Calculated properties

In₃Cu₂Co₂Sb₃ in P3m1, No. 156
functional: PBEsol
V/N: 18.9 Å³ per atom

rock-salt americium monophosphide
functional: PBEsol
V/N: 22.3 Å³ per atom
experiment: volume 23.29 Å³/atom (diffraction)

MnFe6Ge in P-6m2, +3.6% uniaxial strain along [11-20]
functional: r2SCAN
V/N: 12.2 Å³ per atom

Sc₃SiS₂ in Immm, No. 71, under biaxial strain of -1% in the (001) plane
functional: r2SCAN
V/N: 18.4 Å³ per atom

lanthanum zirconium oxide pyrochlore, under biaxial strain of +2.4% in the (111) plane
functional: HSE06
V/N: 14.7 Å³ per atom
experiment: unstrained La2Zr2O7 (Fd-3m): volume 14.26 Å³/atom (diffraction)

FeCo₄Ni₂ in R3m, No. 160
functional: SevenNet-0 (machine-learned potential)
V/N: 10.4 Å³ per atom

In2Ge2S7 in Fd-3m
functional: PBEsol
V/N: 20.2 Å³ per atom

Au5Ag4Sb in P3m1, at 8 GPa
functional: r2SCAN
V/N: 19.1 Å³ per atom

La₃Co₂N₆ in I4/mmm, No. 139
functional: r2SCAN
V/N: 13.1 Å³ per atom

hexagonal close-packed elemental ruthenium
functional: PBEsol
V/N: 13.3 Å³ per atom
experiment: volume 13.55 Å³/atom (diffraction)

K₂O (dipotassium monoxide) in R3̄m, No. 166
functional: HISS+SOC
V/N: 26.8 Å³ per atom
experiment: K2O (Fm-3m): volume 22.22 Å³/atom (diffraction)

Ca3Mn2FeO9 in P3m1
functional: PBEsol
V/N: 10.4 Å³ per atom

HgSnBi₂ in P4/mmm, No. 123
functional: r2SCAN
V/N: 30.9 Å³ per atom

PtPd₅ in C2/m, No. 12
functional: MACE-MPA-0 (machine-learned potential)
V/N: 15.5 Å³ per atom

SbAl₂NAs₂ in Imm2, No. 44
functional: GAM
V/N: 21.3 Å³ per atom

Au₂CdPbS₃Te in Cm, No. 8
functional: HSE06
V/N: 27.0 Å³ per atom

ordered Sn₀.₂Ge₀.₄Si₀.₄ in Imm2, No. 44, [100] axis strained uniaxially by +1.5%
functional: PBEsol
V/N: 23.9 Å³ per atom

Cu₂HgSnSSe₃ in Aem2, No. 39
functional: PET-OMat-S (machine-learned potential)
V/N: 24.8 Å³ per atom

ordered Sn₀.₅Ge₀.₅S₀.₅Se₁.₅ in P3m1, No. 156
functional: r2SCAN+D3(BJ)
V/N: 23.7 Å³ per atom

Ca2In in Cmcm
functional: HSE06
remark: doubtful: the cell's symmetry or starting geometry may have kept it from a lower structure
V/N: 33.7 Å³ per atom
experiment: Ca2In (Pnma): volume 32.53 Å³/atom (diffraction)

K4Au2PBi in Amm2
functional: PET-OMAD-S (machine-learned potential)
V/N: 31.3 Å³ per atom

AgCu₅P in P4/mmm, No. 123, under biaxial strain of +2.4% in the (100) plane
functional: r2SCAN
V/N: 13.5 Å³ per atom

Ba₂SrY₃Ag₃In₃ in Imm2, No. 44
functional: HSE06
V/N: 30.1 Å³ per atom

ZrMoSn₂S₈ in C2/m, No. 12
functional: PET-OMAD-S (machine-learned potential)
V/N: 22.4 Å³ per atom

Mo3Au5 in Cmmm, at 6 GPa
functional: PBEsol
V/N: 15.9 Å³ per atom

Ru₄Cu₃Al₃ in Cm, No. 8, under biaxial strain of +1.6% in the (001) plane
functional: PBEsol
V/N: 13.1 Å³ per atom

ZrCuGe₂ in P4/nmm, No. 129
functional: LDA
V/N: 15.8 Å³ per atom

In₃Se₂S in P3m1, No. 156
functional: HSE06+D3(BJ)
V/N: 27.1 Å³ per atom

La2Au4AgSn3 in P-4m2
functional: r2SCAN
V/N: 23.9 Å³ per atom

TaNb9 in P4/mmm
functional: GFN1-xTB (tight binding)
V/N: 18.8 Å³ per atom

Zn₆SSe₂Te₃ in Pmm2, No. 25
functional: LDA
V/N: 23.9 Å³ per atom

RbIBr₂ (rubidium dibromoiodate) in R3̄m, No. 166
functional: HSE06
V/N: 55.7 Å³ per atom